When intermetallic HfFe5 (F-43m) (+2.4% strain applied along the [110] axis) is calculated with OFR2, the density of states within about 0.2 eV of the Fermi energy is 0.579 states/eV per atom, the spin polarization P close to the Fermi level is -16.15 % and the largest single-site spin moment (m_max) is 2.952 μB. We ran WC on gold indium antimonide (Au5InSb) (P4/mmm) (lattice fixed to that of Pd5InSb) and found that its density of states within about 0.2 eV of the Fermi energy is 0.277 states/eV per atom. When Ba2MnO2Cl2 (I4/mmm) is calculated with rVV10 (remark: not the ground state), the density of states within about 0.2 eV of the Fermi energy is 0.297 states/eV per atom, the spin polarization P close to the Fermi level is -75.06 %, the shear modulus (VRH average) is 25.54 GPa, the Hill Young's modulus EH is 66.57 GPa, the elastic stiffness c11 is 85.54 GPa and the elastic stiffness c12 is 58.34 GPa. We ran HSE06 on full-Heusler Co2FeAl (-0.75% strain applied along the [111] axis) and found that its density of states within about 0.2 eV of the Fermi energy is 0.332 states/eV per atom, its spin polarization P close to the Fermi level is -15.37 %, its largest single-site spin moment (m_max) is 3.172 μB, its elastic strain energy is 0.500 meV/atom and its σ_uniaxial (tensile > 0) is -2.555 GPa. When CoFe0.5Al0.5 (Pm-3m) is measured, the ordered moment is 2.68 μB (film, 10 nm, for Fe, 300 K, XMCD sum rules). When HfZr2CN2 (I4mm) is calculated with r2SCAN, the density of states within about 0.2 eV of the Fermi energy is 0.248 states/eV per atom, the direction-averaged Drude plasma frequency is 6.334 eV, the ab-plane unscreened plasma frequency is 7.090 eV, the intraband plasma energy for polarisation parallel to the c axis is 4.453 eV, the directionally averaged resistivity–mean free path product is 10.99 10⁻¹⁶ Ω m² and the ρλ figure of merit for basal-plane transport is 8.961 10⁻¹⁶ Ω m². We ran LDA on Sc3Pd2Cu (P4/mmm) and found that its density of states within about 0.2 eV of the Fermi energy is 0.693 states/eV per atom. We ran r²SCAN+rVV10 on tungsten vanadium sulfide (WV2S6) (R-3) and found that its density of states within about 0.2 eV of the Fermi energy is 0.599 states/eV per atom, its shear modulus (VRH average) is 35.31 GPa, its Hill Young's modulus EH is 85.47 GPa, its elastic stiffness c11 is 183.9 GPa, its elastic stiffness c12 is 23.38 GPa and its elastic stiffness c13 is 19.24 GPa. We ran HSE06 on Hf2AlC MAX phase (P6_3/mmc) and found that its density of states within about 0.2 eV of the Fermi energy is 0.229 states/eV per atom. When intermetallic RuCu2Al (F-43m) is calculated with HSE12s, the density of states within about 0.2 eV of the Fermi energy is 0.228 states/eV per atom, the mean Fermi speed is 7.622 10⁵ m/s, the shear modulus (VRH average) is 69.15 GPa, the Hill Young's modulus EH is 183.2 GPa, the elastic stiffness c11 is 218.6 GPa and the elastic stiffness c12 is 151.6 GPa. When Sn3Se4Te2 (P-3m1) (+1.6% uniaxial strain along [11-20]) is calculated with r²SCAN+D3(BJ)+SOC, the density of states within about 0.2 eV of the Fermi energy is 0.144 states/eV per atom. When intermetallic RhPt2Sn (P4/mmm) is calculated with HSE06, the density of states within about 0.2 eV of the Fermi energy is 0.497 states/eV per atom and the mean Fermi speed is 3.545 10⁵ m/s. We ran PBEsol on γ-MoC (biaxially strained by -2% in the (0001) plane) and found that its density of states within about 0.2 eV of the Fermi energy is 0.210 states/eV per atom, its mean Fermi speed is 5.606 10⁵ m/s, its elastic strain energy is 21.46 meV/atom and its average in-plane normal stress (+ tensile, − compressive) is -17.60 GPa. We ran v2-sregTM on intermetallic Hf3NbAl2 (P-3m1) and found that its density of states within about 0.2 eV of the Fermi energy is 0.884 states/eV per atom. When palladium boride (Pd2B) (P6_3/mmc) is calculated with r2SCAN, the density of states within about 0.2 eV of the Fermi energy is 0.522 states/eV per atom. We ran PBEsol on LaPtGe2Si (I4mm) and found that its density of states within about 0.2 eV of the Fermi energy is 0.274 states/eV per atom. We ran r²SCAN+SOC on intermetallic VGaRu2 (P4/mmm) and found that its density of states within about 0.2 eV of the Fermi energy is 0.375 states/eV per atom. When La2PtPdP2 (P-6m2) is calculated with HSE06, the density of states within about 0.2 eV of the Fermi energy is 0.198 states/eV per atom. When W2SiP (P4mm) is calculated with PBEsol+SOC, the density of states within about 0.2 eV of the Fermi energy is 0.283 states/eV per atom and the mean Fermi speed is 5.959 10⁵ m/s. We ran r2SCAN on intermetallic CaNiGa2 (Cmcm) and found that its density of states within about 0.2 eV of the Fermi energy is 0.427 states/eV per atom. We ran LDA+U on Gd3As2Bi (P-3m1) and found that its density of states within about 0.2 eV of the Fermi energy is 0.242 states/eV per atom, its spin polarization P close to the Fermi level is 7.96 % and its largest single-site spin moment (m_max) is 6.901 μB. When TiZrZn2 (Fm-3m) (on the lattice of HfZrZn2) is calculated with HSE06, the density of states within about 0.2 eV of the Fermi energy is 0.297 states/eV per atom. When Sc2SbTe (P4/mmm) is calculated with HSE06, the density of states within about 0.2 eV of the Fermi energy is 0.326 states/eV per atom and the mean Fermi speed is 7.861 10⁵ m/s. When intermetallic Pd2CuSn2 (P-3m1) is calculated with WC, the density of states within about 0.2 eV of the Fermi energy is 0.275 states/eV per atom. We ran r2SCAN on In2Ga2Sb3As (P3m1) and found that its density of states within about 0.2 eV of the Fermi energy is 0.058 states/eV per atom. We ran SCAN on intermetallic MoPt4 (I4/m) (biaxially strained by -1% in the (001) plane) and found that its density of states within about 0.2 eV of the Fermi energy is 0.922 states/eV per atom. We ran r²SCAN+D3(BJ)-ATM+SOC on SbAl2B2As5 (R3m) and found that its density of states within about 0.2 eV of the Fermi energy is 0.376 states/eV per atom. We ran LDA on cobalt telluride (CoTe) (P6_3/mmc) (lattice fixed to that of CrTe) and found that its density of states within about 0.2 eV of the Fermi energy is 1.356 states/eV per atom, its mean Fermi speed is 2.489 10⁵ m/s, its spin polarization P close to the Fermi level is -48.13 % and its largest single-site spin moment (m_max) is 1.079 μB. We ran vdW-DF3-opt1 on intermetallic Mg3AgGa2Al3 (P-62m) and found that its density of states within about 0.2 eV of the Fermi energy is 0.339 states/eV per atom. When intermetallic MnPbAl2 (I4/mmm) is calculated with HSE06, the density of states within about 0.2 eV of the Fermi energy is 0.392 states/eV per atom, the spin polarization P close to the Fermi level is -7.66 % and the largest single-site spin moment (m_max) is 4.422 μB. We ran LDA (VWN) on intermetallic Ca3Ag (P-6m2) (lattice fixed to that of Ca3Mg) and found that its density of states within about 0.2 eV of the Fermi energy is 0.871 states/eV per atom and its mean Fermi speed is 3.735 10⁵ m/s. When Zr3TiSi4 (Pm) is calculated with r2SCAN, the density of states within about 0.2 eV of the Fermi energy is 0.257 states/eV per atom. When NaCl-type HfC (biaxially strained by +3% in the (111) plane) is calculated with GW (G0W0@PBE), the density of states within about 0.2 eV of the Fermi energy is 0.135 states/eV per atom.